Simulation summary

[PET-MAD-S 1.6 (machine-learned potential)] Rh8InGaAl6 [#139]: mean atomic volume = 13.7 Å³/atom
[PBEsol] SnGe4Si [#8]: mean atomic volume = 24.2 Å³/atom
[OFR2] NbAu2 [#139]: mean atomic volume = 17.1 Å³/atom [measured: NbAu2 (P6/mmm): volume = 16.69 Å³/atom (diffraction)]
[r2SCAN] CsAlC2O6 [#2]: mean atomic volume = 13.1 Å³/atom
[r2SCAN] RbBe4As2P [#12]: mean atomic volume = 17.3 Å³/atom
[MACE-MPA-0 (machine-learned potential)] ZrCoCuSi2 [#22]: mean atomic volume = 13.9 Å³/atom
[HSE06] Ti2HfIr2CoAlGa [#24]: mean atomic volume = 14.7 Å³/atom
[LDA] Te2Se [#160]: mean atomic volume = 28.5 Å³/atom
[PBEsol] SrRhZn [#62]: mean atomic volume = 20.5 Å³/atom
[r2SCAN+D3(BJ)-ATM] Cu4Ge2Se5S [#1]: mean atomic volume = 20.7 Å³/atom
[PET-OMat-S (machine-learned potential)] CoCuAl [#107]: mean atomic volume = 11.9 Å³/atom
[PBEsol] BaMgAuSi2 [#22] (remark: doubtful: it relaxed to a cell whose proportions differ from the given one's by over 8%): mean atomic volume = 21.4 Å³/atom
[MACE-MPA-0 (machine-learned potential)] chalcopyrite BeGeAs2: mean atomic volume = 20.3 Å³/atom
[PBEsol] Hf3TiCr2Ir2 [#107]: mean atomic volume = 15.8 Å³/atom
[r2SCAN0] BaSrCuSi2O7 [#4]: mean atomic volume = 14.4 Å³/atom
[r2SCAN] Na3AgAu2C6 [#12]: mean atomic volume = 18.1 Å³/atom
[r2SCAN] LuScTa2O8 [#3]: mean atomic volume = 12.1 Å³/atom
[PET-OMat-S (machine-learned potential)] Hf2NiGeSi [C2/m]: mean atomic volume = 16.0 Å³/atom
[HSE06] rhombohedral Sb: mean atomic volume = 30.9 Å³/atom [measured: volume = 29.99 Å³/atom (78 K, diffraction)]
[r2SCAN] In2Al2PSb3 [#8]: mean atomic volume = 29.7 Å³/atom
[r2SCAN+D3(BJ)] 4H(a)-TaSe2: mean atomic volume = 22.0 Å³/atom [measured: TaSe2 (P63/mmc): volume = 21.75 Å³/atom (diffraction)]
[r2SCAN] Sr2La6LiMg3 [I4mm]: mean atomic volume = 36.3 Å³/atom
[r2SCAN] MgTi2O4 [#63]: mean atomic volume = 9.7 Å³/atom
[r2SCAN+rVV10] CoAl3 [#194]: mean atomic volume = 13.7 Å³/atom
[PET-MAD-S 1.6 (machine-learned potential)] SnGe2 [Imma]: mean atomic volume = 26.9 Å³/atom
[HSE06] LiTl2GaF6 [P-3m1]: mean atomic volume = 16.0 Å³/atom
[optB88-vdW] Pb4Cd2Se5Te [#164]: mean atomic volume = 29.4 Å³/atom
[HSE06] CoTeO3 [#62] (remark: not the ground state): mean atomic volume = 12.1 Å³/atom
[r2SCAN+D3(BJ)-ATM] Y5InSe4 [#87]: mean atomic volume = 24.9 Å³/atom
[PBEsol] BaIrPtO6 [#149]: mean atomic volume = 15.1 Å³/atom
[BEEF-vdW] SnSi2GeSe8 [#5]: mean atomic volume = 29.9 Å³/atom
[PET-OMat-S (machine-learned potential)] InGa4As5 [Cm]: mean atomic volume = 24.9 Å³/atom